DFT results

When Sr2Si5N8 (Pmn21) is calculated with vdW-DF-cx, the heat of formation is -1.33 eV atom⁻¹.

We ran r2SCAN on half-Heusler LiZnN and found that its heat of formation is -0.38 eV atom⁻¹. In the lab, LiZnN (F-43m) shows a formation enthalpy of -137 kJ/mol (powder, high-temperature oxide melt drop solution calorimetry).

We ran rev-vdW-DF2 on vacancy-ordered double perovskite Cs₂SnBr₆ and found that its heat of formation is -1.30 eV atom⁻¹.

We ran RPBE on TbN (Fm-3m) and found that its heat of formation is -1.47 eV atom⁻¹. Measurements on it find a formation enthalpy of -332 kJ/mol (rock salt).

We ran PBE on CrCl₂ (Pnnm, no. 58) and found that its heat of formation is -0.98 eV atom⁻¹. In the lab, it shows a formation enthalpy of -94.5 kcal/mol, or -1.37 eV/atom (orthorhombic, 298 K).

We ran PBE+D3 on orthorhombic Ru₂Si₃ and found that its heat of formation is -0.70 eV atom⁻¹.

We ran vdW-DF2 on wurtz-stannite Li₂CdGeS₄ and found that its heat of formation is -0.99 eV atom⁻¹.

We ran LDA on Tl₂SeO₄ (Pnma, no. 62) (remark: it relaxed far from the starting structure) and found that its heat of formation is -0.97 eV atom⁻¹. Experiment gives Tl2SeO4 (Pnma) a formation enthalpy of -635.8 kJ/mol (298.15 K, solubility measurements).

We ran revTPSS on α-ZrSi and found that its heat of formation is -1.08 eV atom⁻¹. Experiment gives it a formation enthalpy of -37 kcal/mol, or -0.802 eV/atom (FeB type, 298 K).

When Cs₂AgInCl₆ double perovskite (Fm-3m, no. 225) is calculated with BLYP, the heat of formation is -1.44 eV atom⁻¹.

When Li₂PbGeS₄ (I-42m, no. 121) is calculated with PBE0, the heat of formation is -0.91 eV atom⁻¹.

When UB₄ (P4/mbm, no. 127) is calculated with r2SCAN+rVV10, the heat of formation is -0.55 eV atom⁻¹. Experimentally, it has a formation enthalpy of -245.6 kJ/mol (298 K).

We ran PBEsol on chalcopyrite CdSnP₂ and found that its heat of formation is -0.09 eV atom⁻¹. As measured, it has a formation enthalpy of -89.8 kJ/mol, or -0.233 eV/atom.

We ran BLYP on rocksalt RbBr and found that its heat of formation is -1.86 eV atom⁻¹. As measured, RbBr (Fm-3m) has a formation enthalpy of -389 kJ/mol (298 K).

We ran SCAN on anti-ReO3 Cu₃N and found that its heat of formation is 0.25 eV atom⁻¹. When it is measured, the formation enthalpy is 17.78 kcal/mol, or 0.1928 eV/atom (298 K).

We ran LDA on CoSb₂O₆ (P4₂/mnm, no. 136) and found that its heat of formation is -1.52 eV atom⁻¹.